Benchmark for C8H18Cu2I2N2 (P21/c)

Volume: calculated: r2SCAN+rVV10 10.57 Å³/atom | expt.: 11.05 Å³/atom (100 K, diffraction)